DFT results

MACE-MPA-0 (machine-learned potential) gives IrRu2HfO8 in C2/m (uniaxial strain ∥ [100]: +2.4%) a strain-induced change in total energy of 1.883 meV per atom and a uniaxial normal stress (compression negative) of 2.391 GPa. LDA gives HfFe6Ga6 in Immm a distance from iron to the furthest atom in its first coordination sphere of 2.541 Å. PBEsol gives Sn2SiGeO8 in Pmmm (-0.5% (001) biaxial strain) a length of lattice vector a of 2.991 Å, a lattice parameter b of 6.382 Å, a unit cell dimension c of 6.548 Å, a mass per unit volume of 6.192 g/cm^3, a mean nearest-neighbour distance of 1.900 Å and a minimum first-shell coordination distance d_min of Sn of 1.976 Å. HSE06@PBE gives ordered ZnSe0.5Te0.5 in P3m1 (6 GPa) a computed minimum direct energy gap of 1.557 eV. Experimentally, ZnSe0.5Te0.5 (alloy, F-43m) at ambient pressure has a band gap of 2.3 eV. LDA gives PdCo2Si3 in P4mm (remark: doubtful) a mean density of states in a window of roughly ±0.4 eV centred on EF of 0.626 states/eV per atom and a spin polarisation in the vicinity of the Fermi level of -3.14 %. PBE predicts that delta-MoN in P63mc (-1% (0001) biaxial strain) has a cell volume per atom of 10.0 Å³/atom. When unstrained MoN (P63mc) is measured, the volume is 10.01 Å³/atom (diffraction). MACE-MPA-0 (machine-learned potential) gives Al2LuScO6 in I-42m a cell volume per atom of 9.7 Å³/atom. PBE+D3(BJ) predicts that SnO in Cmce (input geometry: Cmc2_1, No. 36) has a mass per unit volume of 6.411 g/cm^3, a mean nearest-neighbour distance of 2.164 Å, a length of lattice vector a of 4.590 Å, a lattice parameter b of 5.134 Å, a unit cell dimension c of 11.85 Å and a minimum distance from Sn to any other atom of 2.164 Å. Experimentally, SnO (tetragonal, P4/nmm) has a density of 6.45 g/cm³ (298 K). PBE predicts that SnSi2Ge3 in Imm2 (-2.4% (001) biaxial strain) has a computed band gap Eg of 0.17 eV. PBE gives Al8P7As in R3 a hole eff. mass (directional harmonic avg.) of 0.295 mₑ. PBE gives a sheet of W2SeTe3 (+1.5% uniaxial strain in its plane, at right angles to a shortest lattice vector) a length of lattice vector a of 3.481 Å, a lattice parameter b of 6.129 Å, a mean nearest-neighbour distance of 2.648 Å, a thickness between the outermost atoms of 3.686 Å, a minimum first-shell coordination distance d_min of Se of 2.562 Å and a distance from selenium to the furthest atom in its first coordination sphere of 2.565 Å. PET-OMat-S (machine-learned potential) gives CaLiN in Pnma (+2% (001) biaxial strain) a cell volume per atom of 14.7 Å³/atom. HSE06 predicts that a free-standing 2D crystal of SnHfSeS3 (-1.6% in-plane uniaxial strain perpendicular to the shortest lattice vector) has an E_vac − E_CBM of 6.01 eV. BLYP predicts that Co2Mo in Fd-3m (uniaxial strain ∥ [001]: +1.5%) has a magnetic moment per atom of 0.43 μ_B/atom. revPBE predicts that Ni2CoRuSi8 in P2/m has a mean density of states in a window of roughly ±0.4 eV centred on EF of 0.253 states/eV per atom. PBE gives Nb4Ta3N7 in I4/mmm (ordered, space group I4/mmm, 57% unlike pairs) a formation energy of -0.97 eV atom⁻¹.